{"compound": "tetragonal PaC2", "space_group": "I4/mmm", "method": "LDA", "calculated electronic band gap [eV]": 0.00}
{"compound": "monoclinic Ge2SeS", "space_group": "Pm", "method": "HSE06@PBE", "calculated electronic band gap [eV]": 0.37, "experimental value": "Ge2SeS (alloy, Pnma): band gap 1.28 eV (optical absorption)"}
{"compound": "monoclinic Fe2NiSe3", "space_group": "P2_1/m", "system": "two-dimensional crystal, 1 layer", "method": "LDA", "magnetization M [μB per atom]": 0.01}
{"compound": "tetragonal Al2Pd3", "space_group": "I4/mmm", "system": "(110) face, 6.5 Å film", "method": "r²SCAN", "workfunction [eV]": 4.81}